Formula & Space group & Case & Method & Remark & Result & experiment \\
\hline
VNi2 & Cmcm & - & BLYP & - & net moment 0.2 μB per atom & - \\
trigonal TiNb2CN2 & P3m1, no. 156 & - & HSE06 & - & energy of formation -1.0 eV per atom & - \\
monoclinic Fe2As2O7 & C2/m, no. 12 & - & TASK & - & density of states within about 0.4 eV of the Fermi level 0.233 states/eV per atom; spin polarisation near the Fermi level -91.84 %; largest spin moment on one atom 3.818 μB & - \\
epsilon-indium monoselenide & P-6m2, no. 187 & -1.2% biaxial strain in the (0001) plane & rev-vdW-DF2 & doubtful: two programs disagree under rev-vdW-DF2 & lattice thermal conductivity along the c axis at 300 K 1.380 W/(m K) & unstrained InSe (R3m): thermal conductivity 0.76 W/(m K) (along c, 295 K, time-domain thermoreflectance) \\
cubic intermetallic Mg3Ca & Pm-3m, no. 221 & - & rMS-RPBEl & - & volume 28 Å³ per atom & - \\
orthorhombic CsRbSbF5 & Amm2, no. 38 & +0.8% biaxial strain in the (100) plane & r2SCAN & without LO-TO splitting & top optical phonon 537 cm⁻¹ & - \\
tetragonal indium aluminum antimonide InAl4Sb5 & I-4, no. 82 & - & r2SCAN & - & energy of formation -0.3 eV per atom & - \\
cubic intermetallic TaCu3 & Pm-3m, no. 221 & - & EAM (force field) & - & shear modulus (Hill average) 59.44 GPa; Young's modulus (Hill average) 160.4 GPa; elastic constant C11 218.8 GPa; elastic constant C12 157.2 GPa; elastic constant C44 92.10 GPa; Poisson's ratio (Hill average) 0.350 & - \\
CaAl2Se4 & I-4 & - & LDA & - & mean electronic relative permittivity 5.684; long-wavelength refractive index (mean over directions) 2.384; birefringence (extraordinary less ordinary index) -0.068 & - \\
Cs3KRb2Au3Cl3 & Cm & - & optB88-vdW & doubtful & hole mass (harmonic mean over directions) 3.611 m_e & - \\
trigonal Sn2TiS2Se4 & P-3m1, no. 164 & -1.5% biaxial strain in the (0001) plane & CAM-B3LYP & - & computed smallest direct gap 3.177 eV & - \\
orthorhombic In3Al2As2Bi3 & Imm2, no. 44 & - & LDA & - & energy of formation -0.1 eV per atom & - \\
W3Cr & Pm-3n & - & PBEsol & - & longitudinal speed of sound in a polycrystal 5.490 km/s; transverse speed of sound in a polycrystal 2.973 km/s; elastic Debye temperature 402.0 K & - \\
tetragonal intermetallic Hf4IrAu & P4/mmm, no. 123 & +1% uniaxial strain along [001] & r2SCAN & - & volume 20 Å³ per atom & - \\
Ge3Si6C & R3m & - & GFN1-xTB (tight binding) & - & volume 20 Å³ per atom & - \\
Li2AuCoO4 & Pm & - & PBEsol & - & energy of formation -1.0 eV per atom & - \\